{"compound": "tetragonal TiGeSe", "space_group": "P4/nmm", "method": "r2SCAN", "V/N [Å^3/atom]": 17.1}
{"compound": "cubic Sb (antimony)", "space_group": "Pm-3m", "system": "spin-unpolarized", "method": "r2SCAN+rVV10", "V/N [Å^3/atom]": 29.0, "lab value": "Sb (Pm-3m): volume 31.55 Å³/atom (diffraction)"}
{"compound": "monoclinic Ni3MgP2", "space_group": "C2/m", "method": "r2SCAN", "V/N [Å^3/atom]": 12.5}
{"compound": "monoclinic Au3LaSi2", "space_group": "C2/m", "method": "r2SCAN+rVV10", "V/N [Å^3/atom]": 19.5}
{"compound": "Er2(SeO3)3", "space_group": "P-1", "method": "r2SCAN", "V/N [Å^3/atom]": 14.9, "lab value": "volume 14.99 Å³/atom (diffraction)"}
{"compound": "CaO (quicklime)", "method": "r2SCAN+U+rVV10", "V/N [Å^3/atom]": 13.7, "lab value": "volume 13.94 Å³/atom (298 K, diffraction)"}
{"compound": "orthorhombic BaTi4O9 (barium tetratitanate)", "space_group": "Pmmn", "method": "r2SCAN", "V/N [Å^3/atom]": 12.5}
{"compound": "orthorhombic MgLi", "space_group": "Imma", "method": "r2SCAN+rVV10", "V/N [Å^3/atom]": 20.3}
{"compound": "TlCu4S3", "space_group": "P4/mmm", "method": "r2SCAN", "V/N [Å^3/atom]": 17.5}
{"compound": "orthorhombic Ta2ZrC", "space_group": "Cmmm", "method": "r2SCAN+rVV10", "V/N [Å^3/atom]": 16.1}
{"compound": "rhombohedral MoV7", "space_group": "R-3m", "method": "r2SCAN", "V/N [Å^3/atom]": 13.6}
{"compound": "monoclinic Sn7Hg8CuAg16Se8S24", "space_group": "Cm", "method": "r2SCAN+rVV10", "V/N [Å^3/atom]": 24.7}
{"compound": "melilite-type MnEu2Si2O7", "method": "r2SCAN", "V/N [Å^3/atom]": 14.1, "lab value": "volume 14.25 Å³/atom (293 K, diffraction)"}
{"compound": "monoclinic Au4Ca5", "space_group": "P21/c", "method": "r2SCAN", "V/N [Å^3/atom]": 26.2, "lab value": "volume 26.10 Å³/atom (diffraction)"}
{"compound": "tetragonal Be16Hg15CaTe32", "space_group": "I-4", "method": "HSEsol", "V/N [Å^3/atom]": 27.3}
{"compound": "orthorhombic Sn2InNa", "space_group": "P212121", "method": "r2SCANh", "V/N [Å^3/atom]": 29.7}
{"compound": "Ba3OsN3", "space_group": "P63/m", "method": "r2SCAN+rVV10", "V/N [Å^3/atom]": 22.9}
{"compound": "monoclinic MgSeO3 (magnesium selenite)", "space_group": "C2/c", "method": "HSE06", "V/N [Å^3/atom]": 13.9}
{"compound": "LaScGe", "space_group": "I4/mmm", "method": "PBEsol", "V/N [Å^3/atom]": 24.8}
{"compound": "monoclinic InSb2S4I", "space_group": "C2/m", "method": "r2SCAN+rVV10", "V/N [Å^3/atom]": 25.5}
{"compound": "Tl2HgSiSe4", "space_group": "I-42m", "method": "r2SCAN", "V/N [Å^3/atom]": 27.7}
{"compound": "Ca5Ga2As6", "space_group": "Pbam", "method": "r2SCAN", "V/N [Å^3/atom]": 23.9, "lab value": "volume 23.90 Å³/atom (diffraction)"}
{"compound": "tetragonal In2CuPSe2", "space_group": "I-4m2", "method": "r2SCAN", "V/N [Å^3/atom]": 25.0}
{"compound": "Zr3Fe4Ge4", "space_group": "Immm", "method": "r2SCAN", "V/N [Å^3/atom]": 15.7}